{"formula": "Ba2Pd4PSb3", "sg": "P4mm", "xc": "PET-OMat-S (machine-learned potential)", "bulk modulus [GPa]": 49}
{"formula": "hexagonal Ir2Co3Al5", "sg": "No. 187", "xc": "PET-OMat-S (machine-learned potential)", "bulk modulus [GPa]": 117}
{"formula": "trigonal ordered In0.75Al0.25N", "sg": "No. 156", "xc": "GFN1-xTB (tight binding)", "bulk modulus [GPa]": 80}
{"formula": "hexagonal CoGe", "sg": "No. 194", "xc": "GGA-PBEsol", "bulk modulus [GPa]": 176}
{"formula": "rhombohedral BiSbSTe2", "sg": "No. 160", "xc": "MACE-MPA-0+D3(BJ) (machine-learned potential)", "bulk modulus [GPa]": 34}
{"formula": "Ge3BrI5", "sg": "P3m1", "xc": "DFT-LDA", "bulk modulus [GPa]": 20}
{"formula": "Sc3Y2N5", "sg": "I4/mmm", "xc": "MACE-MPA-0 (machine-learned potential)", "bulk modulus [GPa]": 181}
{"formula": "SnReS4", "sg": "P-6m2", "xc": "vdW-DF-C09", "bulk modulus [GPa]": 62}
{"formula": "rhombohedral HgCd3Zn3Se7", "sg": "No. 160", "xc": "PET-OMAD-S (machine-learned potential)", "bulk modulus [GPa]": 55}
{"formula": "monoclinic SrBeS4", "sg": "No. 14", "xc": "PET-MAD-S 1.6 (machine-learned potential)", "remark": "doubtful: it relaxed to a cell whose proportions differ from the given one's by over 8%", "bulk modulus [GPa]": 32}
{"formula": "tetragonal HgCdSTe", "sg": "No. 115", "xc": "PBE+D3(BJ)", "bulk modulus [GPa]": 48}
{"formula": "cubic SnZn3Hf4O12", "sg": "No. 204", "xc": "GGA-PBEsol", "bulk modulus [GPa]": 204}
{"formula": "monoclinic Pd2Ni2GeSi3", "sg": "No. 6", "xc": "MACE-MPA-0 (machine-learned potential)", "bulk modulus [GPa]": 146}
{"formula": "monoclinic InSe", "sg": "C2/m", "xc": "PET-OMAD-S+D3(BJ) (machine-learned potential)", "bulk modulus [GPa]": 49, "observed": "bulk modulus = 44 GPa (equation-of-state fit)"}
{"formula": "Bi2O2Se", "sg": "I4/mmm", "xc": "PW91", "bulk modulus [GPa]": 74}
{"formula": "orthorhombic Ba2CuCrF8", "sg": "No. 69", "xc": "PET-OMat-S (machine-learned potential)", "bulk modulus [GPa]": 53}
{"formula": "tetragonal ordered Al0.5Ga0.5N", "sg": "No. 123", "xc": "GGA-PBEsol", "bulk modulus [GPa]": 249}
{"formula": "tetragonal Ba", "sg": "No. 139", "xc": "PET-OMat-S (machine-learned potential)", "bulk modulus [GPa]": 8, "observed": "Ba (bcc, Im-3m): bulk modulus = 10.3 GPa"}
{"formula": "B2 RuAl", "xc": "SevenNet-0 (machine-learned potential)", "bulk modulus [GPa]": 177, "observed": "bulk modulus = 208 GPa"}
{"formula": "tetragonal FeCo2Pt3Ni2", "sg": "No. 99", "xc": "MACE-MPA-0 (machine-learned potential)", "bulk modulus [GPa]": 213}
{"formula": "t-HfO2", "xc": "MACE-MPA-0+D3(BJ) (machine-learned potential)", "bulk modulus [GPa]": 186, "observed": "HfO2 (PbCl2 type, Pnma): bulk modulus = 340 GPa"}
{"formula": "Al2InGaO6", "sg": "R3", "xc": "GGA-PBEsol", "bulk modulus [GPa]": 211}
{"formula": "luzonite-type Ga0.75In0.25N", "xc": "revPBE", "bulk modulus [GPa]": 145}
{"formula": "Na2Te", "sg": "P63/mmc", "xc": "PBE+D4", "bulk modulus [GPa]": 23}
{"formula": "monoclinic Al6P4SbAs", "sg": "No. 6", "xc": "PET-MAD-S 1.6+D3(BJ) (machine-learned potential)", "bulk modulus [GPa]": 73}
{"formula": "ilmenite-type MgSnO3", "sg": "R-3", "xc": "rigid-ion Morse (force field)", "bulk modulus [GPa]": 150}
{"formula": "orthorhombic TaNbAsBi", "sg": "No. 44", "xc": "PET-OMAD-S (machine-learned potential)", "bulk modulus [GPa]": 143}
{"formula": "TlGa2P3", "sg": "I-4m2", "xc": "GGA-PBE", "bulk modulus [GPa]": 65}
{"formula": "monoclinic YSc2InN4", "sg": "No. 10", "xc": "r²SCAN", "bulk modulus [GPa]": 190}
{"formula": "monoclinic TiMnSi2", "sg": "No. 4", "xc": "PET-OMat-S (machine-learned potential)", "bulk modulus [GPa]": 138}
{"formula": "Ti", "sg": "Fm-3m", "xc": "PW91", "bulk modulus [GPa]": 108, "observed": "Ti (P63/mmc): bulk modulus = 105.1 GPa (300 K)"}
{"formula": "VS2", "sg": "P-3m1", "xc": "PBE+D3(BJ)", "bulk modulus [GPa]": 56}